DFT results

As₂K₃S₈Sm [C2/c, No. 15] by HSE06+D3 => formation energy -1.08 eV/atom
NdPt2 [Fd-3m] by HSEsol => mean atomic volume 18.8 A^3/atom; vs lab value: volume = 18.98 Å³/atom (diffraction)
FeO₄S [Pnma, No. 62] by DFT-PBEsol => calculated smallest direct band-gap energy E_g,dir 0.11 eV
fluorite CdF₂ [Fm3̄m, No. 225] by revPBE+D3 => highest zone-center phonon frequency with LO-TO splitting 363 cm⁻¹, LO phonon frequency at Γ 363 cm⁻¹; vs lab value: zone-centre LO phonon = 403 cm⁻¹ (fluorite, 80 K)
MnO₄S [Cmcm, No. 63] by PBE0 => mean atomic volume 12.3 A^3/atom; vs lab value: volume = 12.09 Å³/atom (diffraction)
211 MAX phase AlCNb₂ by SCAN (remark: the same as without the splitting, since it is a metal in SCAN) => highest zone-center phonon frequency with LO-TO splitting 638 cm⁻¹
Co2FeGa [Fm-3m] by rVV10 => lattice constant a 5.746 Å; vs lab value: a = 5.737 Å
CaMg2 [P63/mmc] by DFT-r2SCAN => lattice constant a 6.234 Å, unit-cell edge length c 10.020 Å; vs lab value: a = 6.261, c = 10.157 Å (293 K, diffraction)
MAX-phase CGeTi₂ by rVV10 => G (polycrystalline average) 102 GPa, orientation-averaged Young's modulus 250 GPa, polycrystalline Poisson's ratio ν 0.222, single-crystal elastic constant C11 274 GPa, single-crystal elastic constant C12 74.2 GPa, single-crystal elastic constant C13 93.1 GPa
Ca3Al2Si3O12 [Ia-3d] by DFT-PBEsol => high-frequency dielectric constant ε_∞ 3.28
rocksalt AgBr by r2SCAN+rVV10 => mean atomic volume 23.6 A^3/atom; vs lab value: volume = 24.04 Å³/atom (diffraction)
EuGa₂Se₄ [Fddd, No. 70] by r2SCAN0 => formation energy -1.32 eV/atom
Ba₃S₇Zr₂ [P4₂/mnm, No. 136], structure relaxed with r2SCAN+rVV10 by CAM-B3LYP => calculated smallest direct band-gap energy E_g,dir 4.32 eV; vs lab value: band gap = 1.28 eV (single crystal, 295 K, photoluminescence peak)
half-Heusler LiPZn, structure from r2SCAN relaxation by LC-ωPBE => calculated smallest direct band-gap energy E_g,dir 7.12 eV
BaLa₂O₅Zn [I4/mcm, No. 140] by B3LYP => total (electronic + ionic) dielectric constant 39.6; vs lab value: static permittivity = 20.3 (ceramic, at microwave frequency)
Ca₃LiO₆Os [R3̄c, No. 167] by revPBE+D3 => spin magnetic moment μ_S on the osmium atom 1.22 μB; vs lab value: ordered moment = 2.2 μB (for Os, neutron powder diffraction)
AlCaN₃Si [Cc, No. 9] by r2SCAN+D4 => formation energy -1.58 eV/atom
NaCl-type AgF by B3LYP => highest zone-center phonon frequency with LO-TO splitting 281 cm⁻¹, LO phonon frequency at Γ 281 cm⁻¹; vs lab value: zone-centre LO phonon = 9.6 THz (NaCl structure)
L12 Rh₃Zr by MS2 => single-crystal elastic constant C33 366 GPa, single-crystal elastic constant C44 164 GPa, single-crystal elastic constant C66 164 GPa
wurtzite-stannite CdCu₂GeS₄ by DFT (LDA) => mean atomic volume 18.7 A^3/atom; vs lab value: volume = 19.85 Å³/atom (diffraction)
rocksalt SYb [Fm3̄m, No. 225] by vdW-DF3-opt2 => lattice constant a 5.515 Å; vs lab value: a = 5.68 Å
Sr2(VO)3(SeO3)5 [Pnma] by BLYP => spin magnetic moment μ_S on the vanadium atom 0.67 μB
CsLiSO4 [Pnma] by DFT-PBEsol => formation energy -1.98 eV/atom
K3YF6 [P21/c] by r2SCANh => mean atomic volume 18.4 A^3/atom